Computed values

formula, symmetry, system, method, result, experiment
zinc-blende ZnSe, F-43m, -, CHGNet 0.3.0 (machine-learned potential), volume 24 Å³ per atom, volume 22.76 Å³/atom (diffraction)
InCoAu2Sn2, Immm, -, DFT (PBE), magnetic moment 0.2 μB per atom, -
monoclinic boron phosphate, C2, -, DFT (PBEsol), density 2.808 g/cm³; mean distance to the nearest neighbour 1.441 Å; lattice constant a 7.468 Å; lattice constant b 4.894 Å; lattice constant c 10.27 Å; β of the conventional cell 91.45 °, "BPO4 (high-cristobalite type, I-4): density 2.76 g/cm³ (flotation)"
SrYGaO4, I4mm, -, DFT (PBE), volume 13 Å³ per atom, -
orthorhombic cobalt nickel silicide (CoNi3Si4), Pmc21, +1.6% (001) biaxial strain, DFT (PBE), longest distance from Si to its first shell of neighbours 2.654 Å; strain normal to the (001) plane -1.569 %, -
Cu2ZnZrS4, I-42m, -0.75% uniaxial strain along [001], DFT (PBEsol), calculated smallest direct gap 1.057 eV, -
TiSnF8, -, "sheet, -2% biaxial strain in its plane", DFT (PBE), mean distance to the nearest neighbour 1.875 Å; height between the outermost atoms 3.801 Å; shortest distance from F to its first shell of neighbours 1.785 Å; longest distance from F to its first shell of neighbours 2.043 Å, -
monoclinic magnesium zinc oxide (MgZnO2), Cm, "under biaxial strain of +3% in the (001) plane, other dimensions fixed", DFT (PBEsol), calculated band gap 1.7 eV, "MgZnO2 (alloy, P63mc): band gap 4.5 eV (film)"
trigonal tantalum zirconium molybdenum carbide (Ta2Zr3MoC6), P3m1, -, r2SCAN meta-GGA, density of states within about 0.4 eV of the Fermi level 0.289 states/eV per atom, -
monoclinic Bi4S3Te3, Cm, -, HSE06@PBE, calculated band gap 0.7 eV, "Bi2Te1.5S1.5 (alloy, R-3m): band gap 0.2 eV (ARPES at 10-80 K)"
orthorhombic lanthanum aluminate, Imma, +1.2% (001) biaxial strain, DFT (PBEsol), "energy relative to the unstrained cell 3.771 meV/atom; mean in-plane stress, positive in tension 4.863 GPa", -
cubic gold cobalt gallium sulfide (AuCo4GaS8), F-43m, under an applied pressure of 8 GPa, DFT (PBE), calculated band gap 0.6 eV, -
triclinic sodium copper palladium fluoride (Na4CuPdF8), P-1, +2.4% (001) biaxial strain, HSE06 hybrid DFT, magnetic moment 0.1 μB per atom, -
CuSe, F-43m, -, SevenNet-0 (machine-learned potential), volume 21 Å³ per atom, CuSe (P63/mmc): volume 19.31 Å³/atom (diffraction)
tetragonal barium titanium tin oxide (Ba2TiSnO6), P4/mmm, "under biaxial strain of +2% in the (110) plane, other dimensions fixed", SCAN, electron effective mass 0.38 electron masses, -
hexagonal titanium zirconium germanide (TiZrGe2), P-6m2, -, DFT-LDA, formation energy -0.5 eV per atom, -
hexagonal In4O4SeS, P-6m2, -1% (0001) biaxial strain, r2SCAN meta-GGA, volume 15 Å³ per atom, -
rutile titanium dioxide, -, -0.5% (001) biaxial strain, GW (G0W0@PBEsol), calculated band gap 3.3 eV, "unstrained TiO2 (rutile, P42/mnm): band gap 3.1 eV"
orthorhombic GeSi5, Pmma, -, HSE06@PBE, calculated band gap 1.1 eV, -
LaBiGa2O6, R32, -, RPBE, formation energy -1.9 eV per atom, -
Ta8C3N5, Pmmm, Pmmm order with 54% unlike pairs, MACE-MPA-0 (machine-learned potential), formation energy -0.8 eV per atom, -
orthorhombic tantalum pentoxide, Pmmn, uniaxially strained by -1% along [001], SevenNet-0 (machine-learned potential), "energy relative to the unstrained cell 2.258 meV/atom; uniaxial stress, positive in tension -5.933 GPa", -
In6P5As, C222, -, GFN1-xTB (tight binding), shear modulus (Hill average) 23.54 GPa; Young's modulus (Hill average) 63.01 GPa; Poisson's ratio (Hill average) 0.339; Vickers hardness (empirical estimate) 3.554 GPa; longitudinal speed of sound in a polycrystal 4.511 km/s; transverse speed of sound in a polycrystal 2.229 km/s, -
trigonal barium chromium vanadium sulfide (Ba2CrVS6), P-3m1, -, PET-OMat-S (machine-learned potential), volume 22 Å³ per atom, -